PrRh3B2 (space group P6/mmm) by GGA-PBEsol -> mean atomic volume 13.3 Å^3/atom [experiment: volume = 13.37 Å³/atom (diffraction)]
KYPd2P2 (space group P6_3/mmc) by r²SCAN -> mean atomic volume 21.5 Å^3/atom
NaGaSn2 (space group C222_1) by r²SCAN+rVV10 -> mean atomic volume 26.5 Å^3/atom
RbKI2O4F4 (space group P2_1) by r²SCAN+rVV10 -> mean atomic volume 17.2 Å^3/atom